First-principles data

* Ga2GeO5 (Pnnm), at 300 K: r2SCAN cubic forces at classical thermal displacements percent of harmonic 14, four phonon percent of heat carrying phonons scattering 18, tunnelling percent of conductivity 19
* CuMnO2 (C2/m): r2SCAN+U and HSE06 strongest infrared line 509 cm-1, strongest infrared line's intensity 1215 km/mol, total infrared intensity 2040 km/mol, highest polar longitudinal frequency 737 cm-1
* Sr2SnTe2S2 (P21/m), holes: HSE06 + SOC Seebeck coefficient at 300 K (doping 1e+18 per cm³) 400 μV/K, Seebeck coefficient at 300 K (doping 1e+19 per cm³) 212 μV/K, Seebeck coefficient at 300 K (doping 1e+20 per cm³) 75 μV/K, Seebeck coefficient at 300 K (doping 1e+21 per cm³) 14 μV/K
* monoclinic Ge2SbO6 (C2/c, No. 15): r2SCAN (remark: has imaginary modes; without LO-TO splitting) top optical phonon 935 cm-1
* trigonal Ga4Cr2O9 (P-3c1, No. 165), at 600 K: r2SCAN+U lattice thermal conductivity within one 100 nm grain (a) 4.6 W/(m K), lattice thermal conductivity within one 100 nm grain (b) 4.6 W/(m K), lattice thermal conductivity within one 100 nm grain (c) 4.3 W/(m K)
* cubic Ag7In (Fm-3m, No. 225): r2SCAN rms displacement along one axis at 0 K (Ag) 0.042 Å, rms displacement along one axis at 0 K (In) 0.040 Å
* orthorhombic VO2 (Pnma, No. 62), at 300 K: r2SCAN+U lattice thermal conductivity 9.1 W/(m K), isotopically pure lattice thermal conductivity 9.1 W/(m K), lattice thermal conductivity in 100 nm grains 6.6 W/(m K), lattice thermal diffusivity 4.6 mm²/s, isochoric heat capacity 1.96 MJ/(m³ K), heat capacity weighted anharmonic linewidth percent of frequency 1.7; vs observed: VO2 (P21/c): thermal conductivity = 3.5 W/(m K) (polycrystal, 99% dense, 295 K, laser flash)
* Y2MnSnO6 (R3): r2SCAN+U rms displacement along one axis at 0 K (Y) 0.036 Å, rms displacement along one axis at 0 K (Mn) 0.044 Å, rms displacement along one axis at 0 K (Sn) 0.031 Å, rms displacement along one axis at 0 K (O) 0.056 Å